Simulation summary

With DFT-r2SCAN, we obtain for Ti4PAsBiSb (P2/m, #10) (-3% biaxial strain in the (001) plane) a lattice constant a of 6.289 Å, a lattice constant b of 3.578 Å, a unit-cell edge length c of 6.943 Å, a theoretical density of 6.994 g cm⁻³, an average nearest-neighbor distance of 2.526 Å and a shortest P nearest-neighbour distance of 2.371 Å.
Calculations on LuSbO4 (I4_1/a, #88) with DFT-PBEsol yield a ⟨ε∞⟩ of 4.818, a direction-averaged n(0) of 2.195 and a birefringence (ne − no) of -0.055.
Calculations on Al2BiAsTe4 (P2/m, #10) with PET-OMAD-S (machine-learned potential) yield a lowest zone-center optical phonon frequency (negative if imaginary) of -58.10 cm⁻¹.
With PET-OMat-S (machine-learned potential), we obtain for Ti6PdPt (Pm-3, #200) (+1.5% biaxial strain in the (110) plane) a lowest zone-center optical phonon frequency (negative if imaginary) of 116.9 cm⁻¹.
With DFT-HSE06, we obtain for ordered K0.5Li0.5BeAs (P-3m1, #164) a calculated VBM–CBM gap of 1.98 eV.
Calculations on CsK2LaI6 (R3) with DFT (LDA) (remark: doubtful: it includes the strain energy of another functional's geometry) yield a ΔHf of -1.76 eV/atom.
With LAK, we obtain for LaTaO4 (I41/a) a calculated VBM–CBM gap of 5.44 eV.
Calculations on CdGaAsSe (R3m, #160) with DFT-r2SCAN yield a hole conductivity effective mass (directional harmonic mean) of 0.108 m0.
Calculations on Si2CSn (Fmm2, #42) with DFT-HSE06 yield a calculated direct gap Eg,dir of 0.486 eV and a hole conductivity effective mass (directional harmonic mean) of 0.275 m0.
Calculations on LiAgIn2Te4 (I-4) with DFT-PBEsol yield a lowest zone-center optical phonon frequency (negative if imaginary) of 33.78 cm⁻¹.
With DFT-PBEsol, we obtain for YZrPt (P4/nmm) (remark: without LO-TO splitting) an ω_max(Γ) of 235 cm⁻¹.
Calculations on Sr2SiO4 (I4/mmm, #139) with HISS (remark: without LO-TO splitting) yield an ω_max(Γ) of 652 cm⁻¹.
With DFT-r2SCAN, we obtain for ordered Al0.5Ga0.5N (Pmc2_1, #26) a theoretical density of 4.747 g cm⁻³, an average nearest-neighbor distance of 1.902 Å, a lattice constant a of 3.147 Å, a lattice constant b of 5.442 Å, a unit-cell edge length c of 5.095 Å and an average distance from the Ga site to its 4 nearest neighbors of 1.953 Å.
Measurements on TiNiSb (F-43m) find a volume of 16.92 Å³/atom (diffraction). Calculations on TiNiSb (P6_3mc, #186) with r2SCAN+rVV10 yield a volume per atom of 16.4 A^3/atom.
Calculations on ordered Hf0.75Ti0.25RhBi (P-43m, #215) with DFT-r2SCAN (remark: without LO-TO splitting) yield an ω_max(Γ) of 211 cm⁻¹.
With DFT-PBEsol, we obtain for VGa (Cmmm, #65) (remark: doubtful: it relaxed to a cell whose proportions differ from the given one's by over 8%; without LO-TO splitting) an ω_max(Γ) of 291 cm⁻¹.
With r2SCAN+D3(BJ)-ATM, we obtain for Y3Ga2InN6 (C2/m, #12) a ΔHf of -0.96 eV/atom.
Experimentally, Ga0.6Al0.4N (alloy, wurtzite, P63mc) has a band gap of 4.22 eV (film, 295 K, optical transmission). Calculations on ordered Ga0.6Al0.4N (I-4m2, #119) with DD-r2SCANH yield a calculated VBM–CBM gap of 4.47 eV.
Calculations on Mg3BN3 (P4/mmm, #123) (-1% biaxial strain in the (001) plane) with DFT-r2SCAN (remark: doubtful: two programs disagree under PBEsol) yield a κL along the c axis at 300 K of 15.50 W/(m K).
With DFT-r2SCAN, we obtain for ordered ZrTa0.5Nb0.5O4F (P2, #3) a highest zone-center phonon frequency of the computed cell of 906.4 cm⁻¹ and a ΔE_mix vs. P2221 ZrNbO4F and P2221 ZrTaO4F of 0.367 meV/atom.
Calculations on K3CuO2 (Ibam, #72) with revM11 yield a calculated direct gap Eg,dir of 7.924 eV.
With BLYP, we obtain for Cs2AcLaSeS3 (Pm) a ΔHf of -1.97 eV/atom.
With PET-MAD-S 1.6 (machine-learned potential), we obtain for GaAl3As3P (Pmm2) a Tr(κL)/3 at 300 K of 35.42 W/(m K) and a κl,avg (300 K, no isotope scattering) of 35.80 W/(m K).
Calculations on Zr3Ti3Ge2As (P-62m) (+1% biaxial strain in the (0001) plane) with PET-MAD-S 1.6 (machine-learned potential) yield a volume per atom of 18.3 A^3/atom.
Calculations on PdNi2Al (P4/mmm, #123) (at 2.5 GPa) with HSE12 (remark: doubtful: the cell isn't fully relaxed) yield a volume per atom of 12.6 A^3/atom.
With GFN1-xTB (tight binding), we obtain for AgCu2I4 (P-42m, #111) (+2.4% biaxial strain in the (001) plane, other dimensions held) a lowest zone-center optical phonon frequency (negative if imaginary) of 44.74 cm⁻¹.
Calculations on Mn3BiI3 (Pm) with DFT-r2SCAN (remark: not the ground state; doubtful: it relaxed to a cell whose proportions differ from the given one's by over 8%) yield a Debye temperature (elastic) of 110.6 K.
With HISS+SOC, we obtain for Sn3Si5GeC3 (Cm, #8) (+3% biaxial strain in the (001) plane) a volume per atom of 18.7 A^3/atom.
With DFT-PBEsol, we obtain for ordered Mg0.5Zn0.5Te (P-4m2, #115) (+0.5% biaxial strain in the (100) plane) a calculated direct gap Eg,dir of 1.484 eV.
With PET-OMat-S (machine-learned potential), we obtain for FeGeN2 (P6_3/mmc, #194) a volume per atom of 10.4 A^3/atom.
Calculations on MgZn4Se3Te2 (Cm) (+1% biaxial strain in the (001) plane) with DFT-PBEsol (remark: doubtful) yield a ⟨ε∞⟩ of 7.497 and a direction-averaged n(0) of 2.738.
With PBEsol+U, we obtain for ScZn3InO6 (R3m, #160) (at 2 GPa) a calculated direct gap Eg,dir of 1.969 eV.